DFT results

r2SCAN+rVV10 predicts that Ge3Si2C (P3m1, #156) has a density of states within about 0.2 eV of the Fermi level of 0.097 states/eV per atom.
rSCAN gives W5Mo2C7 (P-6m2, #187) a density of states within about 0.4 eV of the Fermi level of 0.184 states/eV per atom.
optB88-vdW gives a neutral zirconium-site vacancy (15-fold site) in Zr3InN (Cmcm, #63) (30-atom simulation cell) a density of states within about 0.4 eV of the Fermi level of 0.677 states/eV per atom.
PBEsol gives the (10-10) facet of NaGeSb (P63mc, #186) (7.0 Å thick) a mean distance to the nearest neighbour of 2.795 Å, a distance between the film's outermost nuclei of 5.420 Å and a shortest distance between two atoms of 2.659 Å.
HSE06 gives Ge substituting for Sb (7-fold site) in Ba2SrSn2Sb4 (C2/m) (1 in 16) a density of states within about 0.4 eV of the Fermi level of 0.188 states/eV per atom.
HSE06 predicts that Ba2Cd (I4/mmm, #139) has a density of states within about 0.4 eV of the Fermi level of 0.869 states/eV per atom.
HSE12s predicts that a (111)-cut slab of Pd6Zn2B (≈9-Å-thick layer, indices in the ordered crystal's lattice basis) has a calculated band gap of 0.00 eV.
PET-OMat-S (machine-learned potential) predicts that Sc3Ir2Cu (Cmmm, #65) has a bulk modulus of 130 GPa.
PBEsol predicts that a neutral carbon interstitial in BaPdP (P213, #198) (24-atom simulation cell) has a density of states within about 0.4 eV of the Fermi level of 0.435 states/eV per atom.
HSE06 predicts that the (001) facet of rock-salt potassium bromide (13.1 Å thick) has a share of 589 nm light that the free film absorbs of 0.000 % and a share of 193 nm light that the free film absorbs of 2.695 %.
PBEsol gives a neutral germanium-on-rhodium antisite in Ba2RuRhGe2 (P-4m2, #115) (24-atom simulation cell) a mean outward shift of the defect site's first shell of neighbours of 0.103 Å and a largest shift of a host atom of 0.107 Å.
SevenNet-0 (machine-learned potential) gives the (11-20) surface of Ag4Cu3Al (R3m) (4.2 Å film) a surface energy of 1.02 J/m².
HSE06 gives Ba3EuH4Cl4 (I4mm, #107) a formation energy of -1.71 eV per atom.
PBEsol gives Ba4LaO5 (I4, #79) a density of states within about 0.4 eV of the Fermi level of 0.212 states/eV per atom.
PBEsol+DMFT gives the (001) surface of Ir2Ni (I4/mmm) (5.4 Å film) a largest lasting moment of a d shell in the paramagnet of 0.143 μB, a largest instantaneous moment of a d shell of 1.082 μB and a mass enhancement of the quasiparticles of 1.103.
PBEsol predicts that a silver atom occupying a manganese lattice site in full-Heusler MnCo2Sn (with 12.5% silver) has a lattice constant a of 5.921 Å, a mean distance from the doped site to its 8 nearest neighbours of 2.621 Å and a change in volume per atom of 1.054 %.
r²SCAN predicts that Pd3Au (I4/mmm, #139) has a volume of 15.6 Å³ per atom.
r2SCAN+rVV10 predicts that a neutral hafnium-site vacancy (site 2 of 2) in ordered Hf0.6Zr0.4C (I4/mmm, #139) (50-atom simulation cell) has a density of states within about 0.4 eV of the Fermi level of 0.220 states/eV per atom.
SevenNet-l3i5 (machine-learned potential) gives Y3CBi (P63/mmc, #194) an elastic constant C44 of 0.68 GPa and a Poisson's ratio (Hill average) of 0.418.
r²SCAN predicts that a neutral nitrogen-site vacancy in Zr3IrN (Cmcm, #63) (30-atom simulation cell) has a density of states within about 0.4 eV of the Fermi level of 0.620 states/eV per atom.
MS1 predicts that the (10-10) surface of MoCo2 (P63/mmc) (12.0 Å film) (remark: doubtful: it includes the strain energy of another functional's geometry) has a surface energy of 2.50 J/m².
r²SCAN predicts that a platinum atom occupying a palladium lattice site (11-fold site) in ZrPd6Si4 (P-6m2, #187) (substituted fraction x = 1/36) has a substitution energy of -0.25 eV.
r2SCAN+D3(BJ)-ATM predicts that an oxygen atom occupying a chlorine lattice site (site 1 of 2) in Rb2VF2Cl4 (C2/m, #12) (substituted fraction x = 1/16) has a net spin moment of the cell of 3 μB and a largest spin moment on one atom of 0.799 μB.
PBEsol gives a silver atom occupying a gold lattice site in Pt6AuGa (P4/mmm, #123) (substituted fraction x = 1/4) a density of states within about 0.4 eV of the Fermi level of 0.848 states/eV per atom.
PBEsol gives Ba3PbMg2F12 (Amm2, #38) a volume of 14.5 Å³ per atom.
HSE06 gives the (110) facet of BaSn2Te3 (Pmc21, #26) (4.1 Å thick) an electron affinity of 3.21 eV.
PET-MAD-S 1.6 (machine-learned potential) predicts that Ca4Au5In (P4/mmm, #123) has a formation energy of -0.72 eV per atom.
PBEsol predicts that orthorhombic lanthanum indium oxide has a volume of 13.9 Å³ per atom. When it is measured, the volume is 13.97 Å³/atom (295 K, diffraction).
r²SCAN gives a neutral niobium-site vacancy (next to 14 Nb) in Nb5Au2 (I4/mmm, #139) (Nb-rich case, periodic cell with 35 atoms) a formation energy of 4.05 eV.
HSE06 predicts that an arsenic atom occupying a tin lattice site in Y2ZnSn (P-1, #2) (substituted fraction x = 1/8) has a density of states within about 0.4 eV of the Fermi level of 0.658 states/eV per atom.
HSE06 predicts that the (110) facet of Na3BrI2 (I4/mmm, #139) (15.7 Å thick) has a mean distance to the nearest neighbour of 3.043 Å, a distance between the film's outermost nuclei of 13.03 Å and a shortest distance between two atoms of 2.929 Å.
PBEsol gives a bromine atom occupying a boron lattice site in Nb3B2 (P4/mbm, #127) (substituted fraction x = 1/12) a density of states within about 0.4 eV of the Fermi level of 0.327 states/eV per atom.